Calculated properties

Within PBE, Li2CdMn3O8 in R-3m (+1.5% biaxial strain in the (11-20) plane) is found to have an a-axis lattice constant of 5.850 Å, a length of lattice vector c of 16.81 Å, a ρ_calc of 4.235 g cm⁻³, a mean nearest-neighbour distance of 1.924 Å, a smallest first-neighbour distance of oxygen of 1.868 Å and a first-shell O bond distance (max.) of 1.964 Å. Within PBE, ordered Sn₀.₅Si₀.₅O₂ in Pmmm (under 20 GPa) is found to have an a-axis lattice constant of 2.927 Å, a unit-cell parameter b of 6.234 Å, a length of lattice vector c of 6.335 Å, a ρ_calc of 6.056 g cm⁻³, a mean nearest-neighbour distance of 1.845 Å and a smallest first-neighbour distance of tin of 1.904 Å. ordered AlSb₀.₇₅As₀.₂₅ in P4̄3m was studied in PBEsol, where its a-axis lattice constant equals 6.036 Å, its ρ_calc equals 4.138 g cm⁻³ and its mean nearest-neighbour distance equals 2.563 Å. Within PBE, HfO₉Pb₃Sn₂ in P4/mmm is found to have an a-axis lattice constant of 4.144 Å, a length of lattice vector c of 12.35 Å, a ρ_calc of 9.249 g cm⁻³, a mean nearest-neighbour distance of 2.232 Å, a smallest first-neighbour distance of tin of 2.048 Å and a first-shell Sn bond distance (max.) of 2.072 Å. Within PBEsol, NbO₆Pb₂Sb in Amm2 is found to have an a-axis lattice constant of 8.073 Å, a unit-cell parameter b of 6.175 Å, a length of lattice vector c of 6.221 Å, a ρ_calc of 7.765 g cm⁻³ and a mean nearest-neighbour distance of 2.065 Å. Experiment gives Au5Sn (R32) a = 5.092, c = 14.333 Å (diffraction) and a density of 17.08 g/cm³ (ζ', hcp). Within PBE, Au₅Sn in R32 is found to have an a-axis lattice constant of 5.164 Å, a length of lattice vector c of 14.74 Å, a ρ_calc of 16.15 g cm⁻³, a mean nearest-neighbour distance of 2.944 Å, a smallest first-neighbour distance of tin of 2.982 Å and a first-shell Sn bond distance (max.) of 3.010 Å. Experiment gives O10TlV4 (C2/m) a = 11.609, b = 3.688, c = 9.629 Å (diffraction, on the paper's own axes). Within PBE+U, O₁₀TlV₄ in C2/m is found to have an a-axis lattice constant of 11.76 Å, a unit-cell parameter b of 3.712 Å, a length of lattice vector c of 10.09 Å and a lattice parameter β (conventional cell) of 100.8 deg. Within PBEsol, GeSi₂ in C2/m (+3.6% uniaxial deformation along [100]) is found to have an a-axis lattice constant of 13.39 Å, a unit-cell parameter b of 3.893 Å, a length of lattice vector c of 5.497 Å, a ρ_calc of 3.320 g cm⁻³, a mean nearest-neighbour distance of 2.381 Å and a smallest first-neighbour distance of silicon of 2.365 Å.